## SnSi2Ge3 (I-4m2), +3% biaxial strain in the (001) plane
GGA-PBE results
remark: doubtful
E$_{strain}$: 14.49 meV per atom

## wurtzite CdSe (P6$_3$mc, #186)
MS2 results
theoretical minimum direct band gap: 0.996 eV
lab value: band gap = 1.8 eV (295 K)

## TaW$_6$ (C2/m, #12), -1.2% biaxial strain in the (001) plane
r²SCAN results
a: 9.958 Å
b-axis lattice constant: 3.144 Å
c-axis length: 7.189 Å
volumetric mass density: 19.13 g cm⁻³
mean nearest-neighbour distance: 2.724 Å
shortest W–neighbor distance in the first coordination shell: 2.713 Å

## zinc-blende AlP (F-43m), +1.12% shear strain between [110] and [001]
GW (G0W0 from PBE) results
theoretical minimum direct band gap: 4.310 eV
lab value: unstrained AlP (F-43m): smallest direct gap = 3.62 eV (experimental value from Madelung's handbook)

## TlMn4SbO9 (C2/m)
PBE+U results
average volume per atom: 14.0 Å³/atom

## RbMnVO4 (R-3)
PBE+U results
net magnetic moment μ: 0.00 Bohr magnetons per atom

## MgBa$_2$TeO$_6$ (Fm$\bar{3}$m, #225)
GGA-PBE results
average volume per atom: 13.8 Å³/atom

## SnGeSSe$_3$, ultrathin sheet
DFT-LDA results
remark: doubtful
E$_{vac}$ − E$_{VBM}$: 5.98 eV

## BiCl$_3$, ultrathin sheet
GGA-PBE results
theoretical electronic band gap: 3.46 eV

## GdGaSn2 (I-42d)
PBE+U results
a: 4.421 Å
c-axis length: 42.61 Å

## double perovskite Ba2CdWO6 (Fm-3m)
GGA-PBEsol results
volumetric mass density: 7.641 g cm⁻³
mean nearest-neighbour distance: 2.161 Å
a: 8.338 Å
mean distance d$_{avg}$ of the 6 nearest atoms from the Cd site: 2.247 Å

## KLi$_3$H$_8$N$_4$ (I$\bar{4}$, #82)
PET-MAD-S 1.6 (machine-learned potential) results
average volume per atom: 10.6 Å³/atom

## K$_4$ZnP$_2$ (R$\bar{3}$m, #166), +0.5% biaxial strain in the (0001) plane
GGA-PBEsol results
a: 5.605 Å
c-axis length: 25.87 Å
volumetric mass density: 2.008 g cm⁻³
mean nearest-neighbour distance: 2.811 Å
shortest K–neighbor distance in the first coordination shell: 3.201 Å
longest K bond length in the first coordination shell: 3.896 Å
lab value: unstrained K4ZnP2 (R-3m): a = 5.664 Å (single crystal, single-crystal X-ray diffraction)

## wurtzite CdS (P63mc), -2.4% uniaxial strain along [0001]
HSE06@PBE results
theoretical minimum direct band gap: 2.167 eV
lab value: unstrained CdS (P63mc): band gap = 2.42 eV

## GeSi3 (R3m), -1.5% biaxial strain in the (0001) plane
SevenNet-l3i5 (machine-learned potential) results
lowest ω$_{opt}$(Γ) (< 0 if imaginary): 109.0 cm^-1

## wurtzite AlSb
HSE06@PBE results
theoretical minimum direct band gap: 1.594 eV
lab value: AlSb (F-43m): smallest direct gap = 2.32 eV

## NbZr3O8 (I4/mmm)
r²SCAN results
ΔE$_f$: -3.38 eV/atom

## Li4SrCS (P-6m2)
LAK results
remark: doubtful: it includes the strain energy of another functional's geometry
ΔE$_f$: -0.21 eV/atom

## HgZnS$_2$ (R3m, #160)
GGA-PBEsol results
a: 3.956 Å
c-axis length: 19.66 Å
volumetric mass density: 6.170 g cm⁻³
mean nearest-neighbour distance: 2.376 Å
shortest Zn–neighbor distance in the first coordination shell: 2.306 Å
longest Zn bond length in the first coordination shell: 2.384 Å

## HfZrO$_4$ (Pmmn, #59), +1% biaxial strain in the (001) plane
GLLB-SC results
theoretical electronic band gap: 7.13 eV

## HfZrNi$_2$Si$_4$ (Pm, #6), -0.75% biaxial strain in the (001) plane
GGA-PBE results
average DOS within approximately ±0.2 eV of the Fermi level: 0.267 states/eV per atom

## Ag$_2$Au$_7$Sn$_2$Bi (P3m1, #156)
WC results
theoretical electronic band gap: 0.00 eV

## zincblende GaN, +3% uniaxial strain along [111]
DFT-LDA results
ε$_∞$ (isotropic average): 6.377
lab value: unstrained GaN (zinc blende, F-43m): electronic permittivity = 5.35 (single crystal, 300 K)

## W$_3$MoSe$_4$Te$_4$ (Pmm2, #25), -1% uniaxial strain along [001]
PBE0@PBE results
theoretical minimum direct band gap: 1.942 eV